{"formula": "B2 AlNi", "sg": "Pm3̄m, no. 221", "xc": "PET-OMat-S (machine-learned potential)", "mean atomic volume [Å^3/atom]": 12, "expt.": "volume 11.96 Å³/atom (diffraction)"}
{"formula": "trigonal AgAsBiI", "sg": "P3m1, no. 156", "xc": "GGA-PBE", "mean atomic volume [Å^3/atom]": 30}
{"formula": "monoclinic indium gallium arsenide (In₅GaAs₆)", "sg": "Cm, no. 8", "xc": "AM05", "mean atomic volume [Å^3/atom]": 28}
{"formula": "monoclinic AlAs₅In₅P", "sg": "Pm, no. 6", "xc": "GGA-PBEsol", "mean atomic volume [Å^3/atom]": 27}
{"formula": "MgLuLi2", "sg": "Fm-3m", "xc": "MACE-MPA-0 (machine-learned potential)", "mean atomic volume [Å^3/atom]": 22}
{"formula": "Ga3P2As", "sg": "I-4m2", "xc": "GGA-PBEsol", "mean atomic volume [Å^3/atom]": 21}
{"formula": "monoclinic ordered Mg₀.₇₅Zn₀.₂₅O", "sg": "C2/m, no. 12", "xc": "GGA-PBEsol", "mean atomic volume [Å^3/atom]": 9}
{"formula": "Pb3CdSeTe3", "sg": "Amm2", "xc": "GGA-PBEsol", "mean atomic volume [Å^3/atom]": 31}
{"formula": "orthorhombic ordered Zr₀.₅Ti₀.₅O₂", "sg": "Pmmm, no. 47", "xc": "SevenNet-0 (machine-learned potential)", "mean atomic volume [Å^3/atom]": 12}
{"formula": "tetragonal ordered Ta₀.₅Nb₀.₅Te₄", "sg": "P422, no. 89", "xc": "PET-MAD-S 1.6 (machine-learned potential)", "mean atomic volume [Å^3/atom]": 30}
{"formula": "triclinic Ge₃Li₄N₄O₄Sn", "sg": "P1, no. 1", "xc": "MACE-MPA-0 (machine-learned potential)", "mean atomic volume [Å^3/atom]": 12}
{"formula": "Ba2IrO4", "sg": "I4/mmm", "xc": "DFT-LDA", "mean atomic volume [Å^3/atom]": 15}
{"formula": "orthorhombic intermetallic Ir₂Pd₃", "sg": "Immm, no. 71", "xc": "GGA-PBEsol", "mean atomic volume [Å^3/atom]": 14}
{"formula": "monoclinic sodium silver indium sulfide (NaAgIn₂S₄)", "sg": "C2, no. 5", "xc": "PET-MAD-S 1.6+D3(BJ) (machine-learned potential)", "mean atomic volume [Å^3/atom]": 25}
{"formula": "monoclinic intermetallic PtNi₄", "sg": "C2/m, no. 12", "xc": "GGA-PBE", "mean atomic volume [Å^3/atom]": 12}
{"formula": "monoclinic intermetallic Sr₂Hf₂Pb₂Bi", "sg": "Cc, no. 9", "xc": "PET-OMAD-S (machine-learned potential)", "mean atomic volume [Å^3/atom]": 29}